First-principles data

Measurements on MgCr2O4 (Fd-3m) find a volume of 10.33 Å³/atom (diffraction). Within r2SCAN+U, at 300 K with vibrations, MgCr2O4 (Fd-3m) is found to have a V(300 K) from r2SCAN+U including phonons of 10.48 Å³/atom.